{"compound": "AgCd2GaS4", "space_group": "I-42m", "system": "Hg substituting for Cd, 1 in 8", "method": "DFT (PBEsol)", "calculated widest gap near the Fermi level [eV]": 0.775, "calculated gap between filled and empty levels [eV]": 0.775, "experiment": "undoped AgCd2GaS4 (Pmn21): band gap 2.15 eV (300 K)"}
{"compound": "SrYPt2Ga2", "space_group": "C2/m", "method": "r²SCAN+SOC", "density of states within about 0.4 eV of the Fermi level [states/eV per atom]": 0.528}
{"compound": "NaBTiO4", "space_group": "I-4", "method": "MACE-MPA-0 (machine-learned potential)", "elastic constant C44 [GPa]": 27.64, "Poisson's ratio (Hill average)": 0.246, "longitudinal speed of sound in a polycrystal [km/s]": 6.163, "transverse speed of sound in a polycrystal [km/s]": 3.577, "elastic Debye temperature [K]": 500.9}
{"compound": "PdTe2", "space_group": "P-3m1", "system": "N substituting for Te, 1 in 18", "method": "hybrid DFT (HSE06)", "density of states within about 0.4 eV of the Fermi level [states/eV per atom]": 0.366}
{"compound": "(11-20) BaBi2O6 surface", "space_group": "P-31m", "system": "11.2 Å thick film", "method": "r²SCAN+D4", "calculated smallest direct gap [eV]": 1.549, "experiment": "bulk BaBi2O6 (P-31m): optical gap 1.93 eV (diffuse reflectance)"}
{"compound": "(110) La8Zn surface", "space_group": "I4/mmm", "system": "15.1 Å thick film", "method": "HSEsol", "work function [eV]": 2.9}
{"compound": "Sc2Te3", "space_group": "R-3c", "system": "(0001) surface, 6.6 Å film", "method": "DFT (PBEsol)", "electron affinity [eV]": 4.4}
{"compound": "Cu2CdGeSe3Te", "space_group": "Cm", "method": "HISS", "remark": "doubtful", "calculated widest gap near the Fermi level [eV]": 1.140}
{"compound": "Be2Cd2Zn3S7", "space_group": "Cm", "system": "Ga on the Zn site (site 3 of 3), 1 in every 6 substituted", "method": "DFT (r2SCAN)", "lattice constant a [Å]": 12.51, "lattice constant b [Å]": 3.776, "lattice constant c [Å]": 11.70, "mean distance from the doped site to its 4 nearest neighbours [Å]": 2.452, "change in volume per atom [%]": 1.440}
{"compound": "(100) ruthenium diboride surface", "space_group": "Pmmn", "system": "14.3 Å thick film", "method": "GAM", "calculated band gap [eV]": 0.0, "experiment": "bulk RuB2 (Pmmn): band gap 0 eV (a metal, no gap)"}
{"compound": "Cu2Al2S3Se", "space_group": "C2", "system": "Co substituting for Cu, 1 in 8", "method": "DFT (PBEsol)", "substitution energy [eV]": 1.1}
{"compound": "Y2VO5", "space_group": "C2/c", "system": "Cr substituting for V, 1 in 4", "method": "DFT (r2SCAN)", "net spin moment of the cell [μB]": 5, "largest spin moment on one atom [μB]": 1.589}
{"compound": "(010) Hf2NiP surface", "space_group": "P21/m", "system": "7.1 Å thick film", "method": "hybrid DFT (HSE06)", "work function [eV]": 3.7}
{"compound": "Ta4Co3Ir3Al6", "space_group": "Fmm2", "method": "DFT (r2SCAN)", "density of states within about 0.4 eV of the Fermi level [states/eV per atom]": 0.627, "spin polarisation near the Fermi level [%]": -8.24, "largest spin moment on one atom [μB]": 1.560}
{"compound": "iron digermanide", "space_group": "P42/mnm", "method": "SCAN", "volume [Å³ per atom]": 16}
{"compound": "(010) CuPtSb surface", "space_group": "Cmce", "system": "12.0 Å thick film", "method": "r²SCAN+D3(BJ)", "remark": "doubtful: it includes the strain energy of another functional's geometry", "surface energy [J/m²]": 1.3}
{"compound": "MoCr", "space_group": "Cmmm", "system": "(010) surface, 6.4 Å film", "method": "PET-OMat-S (machine-learned potential)", "surface energy [J/m²]": 2.8}
{"compound": "(001) BeTlBr3 surface", "space_group": "C2/m", "system": "5.4 Å thick film", "method": "HISS+SOC", "calculated band gap [eV]": 4.8}
{"compound": "YZr2N3", "space_group": "P-3m1", "system": "Sc substituting for Zr, 1 in 8", "method": "DFT (PBEsol)", "density of states within about 0.4 eV of the Fermi level [states/eV per atom]": 0.261}
{"compound": "(010) NbCoP surface", "space_group": "Pnma", "system": "3.6 Å thick film", "method": "HISS", "remark": "doubtful: it includes the strain energy of another functional's geometry", "surface energy [J/m²]": 2.8}
{"compound": "Rh8Pd", "space_group": "I4/mmm", "method": "PBEsol+DMFT", "largest lasting moment of a d shell in the paramagnet [μB]": 0.157, "largest instantaneous moment of a d shell [μB]": 1.326, "mass enhancement of the quasiparticles": 1.243}
{"compound": "(10-10) CaPtSn surface", "space_group": "P-62m", "system": "12.7 Å thick film", "method": "SG4", "work function [eV]": 2.9}
{"compound": "tristrontium silicate", "space_group": "P4/ncc", "system": "Rb on the Sr site (6-fold site), 1 in every 12 substituted", "method": "hybrid DFT (HSE06)", "calculated widest gap near the Fermi level [eV]": 4.726, "calculated gap between filled and empty levels [eV]": 0.160, "largest spin moment on one atom [μB]": 0.479}
{"compound": "(10-10) BaV2CoO8 surface", "space_group": "P-3", "system": "13.4 Å thick film", "method": "r²SCAN+rVV10", "largest spin moment on one atom [μB]": 0.805}